Simulation summary

[r2SCAN, at 300 K with vibrations] Sc4C3 (space group I-43d, No. 220): volume at 300 K with vibrations by r2SCAN = 13.50 Å³ per atom
[r2SCAN, at 300 K with vibrations] PrNi (space group Cmcm, No. 63): volume at 300 K with vibrations by r2SCAN = 22.55 Å³ per atom [lab value: volume = 22.06 Å³/atom (diffraction)]
[r2SCAN, at 300 K with vibrations] Hf3Zr5N8 (space group P-3m1): volume at 300 K with vibrations by r2SCAN = 12.03 Å³ per atom
[r2SCAN, at 300 K with vibrations] YCu2 (space group Imma, No. 74): volume at 300 K with vibrations by r2SCAN = 17.92 Å³ per atom [lab value: volume = 18.07 Å³/atom (diffraction)]
[r2SCAN, at 300 K with vibrations] zinc-blende indium mononitride: volume at 300 K with vibrations by r2SCAN = 15.73 Å³ per atom [lab value: InN (P63mc): volume = 15.39 Å³/atom (diffraction)]
[r2SCAN, at 300 K with vibrations] Zr8GeSi7 (space group P-1, No. 2): volume at 300 K with vibrations by r2SCAN = 17.96 Å³ per atom
[r2SCAN, at 300 K with vibrations] indium orthovanadate-III: volume at 300 K with vibrations by r2SCAN = 13.67 Å³ per atom [lab value: volume = 13.53 Å³/atom (diffraction)]
[r2SCAN, at 300 K with vibrations] kesterite Ag2ZnGeS4: volume at 300 K with vibrations by r2SCAN = 21.67 Å³ per atom
[r2SCAN, at 300 K with vibrations] LiMgP (space group P-43m, No. 215): volume at 300 K with vibrations by r2SCAN = 18.61 Å³ per atom
[r2SCAN, at 300 K with vibrations] In2AlN3 (space group Cmc2_1, No. 36): volume at 300 K with vibrations by r2SCAN = 13.70 Å³ per atom
[r2SCAN+rVV10, at 300 K with vibrations] pyrochlore LHO (space group Fd-3m, No. 227): volume at 300 K with vibrations by r2SCAN = 14.24 Å³ per atom
[r2SCAN, at 300 K with vibrations] rock-salt baria (space group Fm-3m, No. 225): volume at 300 K with vibrations by r2SCAN = 21.62 Å³ per atom